When HgIn₂Te₄ (I4̄2m, #121) is calculated with HSE06, corrected for spin-orbit coupling, the formation energy from the elements is -0.42 eV atom⁻¹.
We ran revPBE+D3 on BaSrTi2O6 (Fm-3m) and found that its formation energy from the elements is -3.11 eV atom⁻¹.
When wurtzite gallium(III) nitride (P6₃mc, #186) (with r2SCAN cell and atomic positions) is calculated with RPA, the formation energy from the elements is -0.64 eV atom⁻¹. In the lab, it shows a formation enthalpy of -37.7 kcal/mol (standard heat of formation extracted from N2 equilibrium pressure curve, equilibrium N2 pressure).
We ran r2SCAN+rVV10 on Eu₂O₂(SO₄) (europium oxysulfate) (C2/c, #15) and found that its formation energy from the elements is -2.65 eV atom⁻¹.
We ran HSEsol on cotunnite-type SnCl2 (Pnma) and found that its formation energy from the elements is -1.04 eV atom⁻¹. In experiments on SnCl2 (Pnma), the formation enthalpy is -325.1 kJ/mol (298 K, tabulated standard enthalpy of formation).
We ran BEEF-vdW, with its ensemble's spread on Heusler Ru₂TiSn and found that its formation energy from the elements is -0.57 eV atom⁻¹.
When Heusler Fe₂MnSi is calculated with r2SCAN meta-GGA, the formation energy from the elements is -0.18 eV atom⁻¹.
When Ti3SiC2 (P63/mmc) is calculated with HSE06 hybrid DFT, the formation energy from the elements is -0.94 eV atom⁻¹.
We ran r2SCAN-L on Heusler Ru₂TiSi and found that its formation energy from the elements is -0.85 eV atom⁻¹.
We ran MS2 on Mn7SiO12 (I41/acd) and found that its formation energy from the elements is -2.04 eV atom⁻¹. When it is measured, the formation enthalpy is -4261 kJ/mol (braunite, powder, 298.15 K, phase equilibrium with third-law analysis).
We ran DFT-LDA on InBr (Cmcm) and found that its formation energy from the elements is -0.61 eV atom⁻¹. In the lab, InBr (Cmcm) shows a formation enthalpy of -175 kJ/mol (298 K).
We ran SCAN on alpha-tricadmium diarsenide (I4₁/acd, #142) and found that its formation energy from the elements is -0.13 eV atom⁻¹. In experiments on it, the formation enthalpy is -42 kJ/mol (give or take 0.017, by solution calorimetry).
When zircon erbium vanadate is calculated with revPBE, the formation energy from the elements is -2.91 eV atom⁻¹.
We ran LAK on La₃Te₄ (I4̄3d, #220) and found that its formation energy from the elements is -1.66 eV atom⁻¹.
When LuNi (Pnma, #62) is calculated with GGA-PBE, the formation energy from the elements is -0.49 eV atom⁻¹. As measured, it has a formation enthalpy of -95 kJ/mol (give or take 0.023, by high-temperature direct synthesis calorimetry).
When D022 VAl3 (I4/mmm) is calculated with r2SCAN+D4, the formation energy from the elements is -0.34 eV atom⁻¹. When VAl3 (I4/mmm) is measured, the formation enthalpy is -0.288 eV per atom (at 298 K, by calorimetry).